DFT results

When GaAlB2N4 (Cm) (-2.4% biaxial strain in the (100) plane) is calculated with PBEsol, the energy relative to the unstrained cell is 19.20 meV/atom and the mean in-plane stress, positive in tension is -15.58 GPa.
When SrAgP (P63/mmc) is calculated with PBEsol, the volume is 22.5 Å³ per atom. When it is measured, the volume is 23.09 Å³/atom (diffraction).
When D019 Fe<sub>3</sub>Ga (under biaxial strain of -1.6% in the (10-10) plane) is calculated with PBEsol, the net moment is 1.53 μB per atom.
When fluorite-type CoSi<sub>2</sub> (Fm-3m) (ε = -3% along [111], all other strain components zero) is calculated with LAK, the theoretical band gap is 0.00 eV.
We ran PBEsol on MgCd<sub>2</sub>WO<sub>6</sub> (R3) and found that its lowest optical phonon at the zone centre (negative if imaginary) is 39.24 cm⁻¹.
We ran PET-OMAD-S (machine-learned potential) on Zn4S3Te (R3m) and found that its volume is 21.3 Å³ per atom.
We ran SevenNet-0 (machine-learned potential) on ordered Mg<sub>0.5</sub>Hg<sub>0.5</sub>F<sub>2</sub> (P4/mmm) and found that its energy of formation is -2.31 eV per atom.
We ran MACE-MPA-0 (machine-learned potential) on Ba<sub>2</sub>Mg<sub>2</sub>P<sub>2</sub>O (I4/mmm) and found that its shear modulus (Hill average) is 32.53 GPa, its Young's modulus (Hill average) is 79.69 GPa, its elastic constant C11 is 99.95 GPa, its elastic constant C12 is 46.63 GPa, its elastic constant C13 is 23.39 GPa and its elastic constant C33 is 65.80 GPa.
When Ti<sub>2</sub>Ag (I4/mmm) (ε = -1.5% along [001], all other strain components zero) is calculated with LDA, the density of states within about 0.2 eV of the Fermi level is 0.683 states/eV per atom and the mean Fermi velocity is 3.302 10⁵ m/s.
When ZrTiSe<sub>2</sub>S<sub>4</sub> (Pm) is calculated with r²SCAN+D3(BJ), the hole mass (harmonic mean over directions) is 0.501 m_e, the highest zone-centre vibration of the computed cell is 572.1 cm⁻¹ and the energy of mixing from ZrTiS6 and ZrTiSe6 in the Pm structure is 19.13 meV/atom.
We ran MS2 on ordered Cs<sub>1.5</sub>Rb<sub>0.5</sub>S (P-4m2) and found that its mean electron mass is 0.38 electron masses.
We ran HSE06 on Hg<sub>3</sub>SbI<sub>3</sub> (Pm) and found that its theoretical band gap is 0.86 eV.
When Li<sub>2</sub>BaCaSb<sub>2</sub> (P-3m1) is calculated with HSEsol+SOC, the theoretical smallest direct gap is 1.113 eV.
We ran HISS on La<sub>4</sub>Ti<sub>4</sub>SiGeO<sub>18</sub> (Cm) and found that its volume is 12.4 Å³ per atom.
When Ti<sub>3</sub>Au<sub>2</sub> (I4/mmm) is calculated with HSE06, the density of states within about 0.2 eV of the Fermi level is 0.803 states/eV per atom.
We ran PET-OMat-S (machine-learned potential) on ordered ScAl<sub>0.5</sub>Ga<sub>0.5</sub> (Amm2) (remark: doubtful: the cell and its end members may not have kept one structure) and found that its energy of mixing from ScGa and ScAl in the Cmcm structure is 12.11 meV/atom.
When MoRh<sub>3</sub>Al<sub>2</sub> (P4/mmm) is calculated with WC (remark: doubtful: it includes the strain energy of another functional's geometry), the energy of formation is -0.77 eV per atom.
We ran LDA on KLiZnO<sub>2</sub> (P3m1) and found that its theoretical smallest direct gap is 1.715 eV.
When Ti<sub>5</sub>Ga (Cmmm) (+3% uniaxial deformation along [001]) is calculated with r2SCAN (remark: without LO-TO splitting), the top optical phonon is 262 cm⁻¹.
We ran PBEsol+U on Mg<sub>5</sub>ZnS<sub>2</sub>Te<sub>4</sub> (Cm) and found that its mean electron mass is 0.19 electron masses.
We ran PBEsol on Ga<sub>4</sub>BP<sub>4</sub>Sb (R3m) (P = 12 GPa) and found that its lowest optical phonon at the zone centre (negative if imaginary) is 26.74 cm⁻¹.
When TiO<sub>2</sub> (Fd-3m) is calculated with r2SCAN, the lowest optical phonon at the zone centre (negative if imaginary) is -124.5 cm⁻¹.
We ran r²SCAN-L on MoNiSn (P6<sub>3</sub>/mmc) (remark: doubtful: it includes the strain energy of another functional's geometry) and found that its energy of formation is 0.11 eV per atom.
We ran r²SCAN+D4+SOC on Zn<sub>4</sub>Al (Cmmm) and found that its volume is 16.0 Å³ per atom.